* YLuAl2O6 (P4/mmm): r2SCAN mean electron effective mass 0.47 m_e
* C3H5N3O8 (Cmc21), -0.5% biaxial strain in the (001) plane: r²SCAN+rVV10 volume 9.7 Å³/atom; vs observed: unstrained C3H5N3O8 (Cmc21): volume 10.48 Å³/atom (293 K, diffraction)
* Co4Mn2SiGe (P4/mmm, #123): r2SCAN volume 11.2 Å³/atom
* Hf5Fe (C2/m), +1.5% uniaxial strain along [001]: r2SCAN lattice constant a 10.66 Å, lattice constant b 3.206 Å, lattice constant c 7.498 Å, density 13.12 g/cm³, mean distance to the nearest neighbour 2.761 Å, shortest distance from Fe to its first shell of neighbours 2.550 Å
* Ag2Cu2AlInGa2Se4Te4 (C2), +1% biaxial strain in the (100) plane: r2SCAN energy relative to the unstrained cell 1.466 meV/atom, mean in-plane stress, positive in tension 0.912 GPa
* C26H26I2N2S3 (P-1): rVV10 bulk modulus 15 GPa
* SnV2Nb (Ama2, #40): MS1 density of states within about 0.2 eV of the Fermi level 1.171 states/eV per atom
* Nb2MoWPt2Al10 (Fmm2), at 10 GPa: PBEsol volume 14.3 Å³/atom
* Hg2PbSe2Te (P3m1, #156): PET-OMAD-S (machine-learned potential) volume 25.9 Å³/atom
* RuTl4O4 (C2/m, #12): r2SCAN density of states within about 0.2 eV of the Fermi level 0.230 states/eV per atom, largest spin moment on one atom 1.596 μB
* HfOI2 (R3m, #160): r²SCAN+rVV10 median energy of the optical transitions 5.447 eV
* Mg (I4/mmm, #139): PBEsol volume 22.5 Å³/atom; vs observed: Mg (P63/mmc): volume 23.24 Å³/atom (diffraction)
* CuGe2Sb3 (Cc, #9), under 1 GPa pressure: PBEsol volume 26.8 Å³/atom
* HgNaS (C2/m, #12), using the NaHgSe cell parameters: PBEsol mean distance to the nearest neighbour 2.536 Å, mean distance from the S site to its first shell of neighbours 2.382 Å
* Ni (I4/mmm): PBEsol density of states within about 0.2 eV of the Fermi level 1.413 states/eV per atom, mean Fermi velocity 3.175 10⁵ m/s, spin polarisation near the Fermi level -65.89 %, largest spin moment on one atom 0.616 μB; vs observed: Ni (Fm-3m): ordered moment 0.6 μB (for Ni, reduced to saturation at 0 K)
* Al4Te3Se3 (Cm, #8): vdW-DF-C09 formation energy -0.64 eV/atom
* C14H4S12 (P-1, #2), -1.2% (010) biaxial strain: r²SCAN+D3(BJ) volume 14.9 Å³/atom; vs observed: unstrained C14H4S12 (P-1): volume 15.67 Å³/atom (292 K, diffraction)
* RhLa3Se2 (I4/mmm, #139): PET-OMat-S (machine-learned potential) volume 28.1 Å³/atom
* Y4CNS2 (P2/m, #10), +1.6% (001) biaxial strain: PBEsol volume 18.1 Å³/atom
* Al5Cu3Ru (I-4m2, #119), under uniaxial strain of +1.2% in the [100] direction: PBEsol volume 15.4 Å³/atom
* GaCu2PtSc4 (R-3m, #166): PBEsol formation energy -0.64 eV/atom
* gamma-GaSe (R3m), +1.6% uniaxial strain along [1-100]: r²SCAN+D3(BJ) calculated smallest direct gap 1.273 eV; vs observed: unstrained GaSe (R3m): band gap 2.0 eV
* RuMo2 (I4/mmm, #139): PBEsol density of states within about 0.2 eV of the Fermi level 1.248 states/eV per atom, mean Fermi velocity 4.127 10⁵ m/s
* CsCl-type ZnEr, using the YZn cell parameters: PBEsol density of states within about 0.2 eV of the Fermi level 2.889 states/eV per atom, mean Fermi velocity 1.024 10⁵ m/s, spin polarisation near the Fermi level -78.12 %, largest spin moment on one atom 2.433 μB
* HgAuCsS2 (Cmme, #67): WC (remark: doubtful: it includes the strain energy of another functional's geometry) formation energy -0.54 eV/atom
* AlBa2GeP (P21/m, #11): LDA formation energy -0.79 eV/atom
* CH3F (P21/c, #14), under 4 GPa pressure: rVV10 (remark: doubtful: the cells may differ in a second way, such as a distortion that only some of them made, so their differences needn't come from the stated change) mean electron effective mass 0.96 m_e
* Fe3VTa2 (R-3m, #166): LDA (remark: doubtful) elastic constant C44 79.72 GPa, Poisson's ratio (Hill average) 0.327, longitudinal speed of sound in a polycrystal 5.774 km/s, transverse speed of sound in a polycrystal 2.929 km/s, elastic Debye temperature 421.3 K
* Hf3NbCN3 (Amm2), -1% biaxial strain in the (001) plane: PBEsol+DMFT largest lasting moment of a d shell in the paramagnet 0.124 μB, largest instantaneous moment of a d shell 1.628 μB, mass enhancement of the quasiparticles 1.066
* Ti4PbZnN2 (P-6m2, #187): CHGNet 0.3.0 (machine-learned potential) volume 14.4 Å³/atom
* NiPt (Pmmn, #59), under uniaxial strain of +1% in the [001] direction: PBEsol net magnetic moment 0.53 μB/atom; vs observed: unstrained NiPt (disordered, Fm-3m): saturation moment per atom 0.25 μB (disordered, vibrating sample magnetometer)
* In3Al3Se2S4 (P1, #1): PBEsol volume 21.1 Å³/atom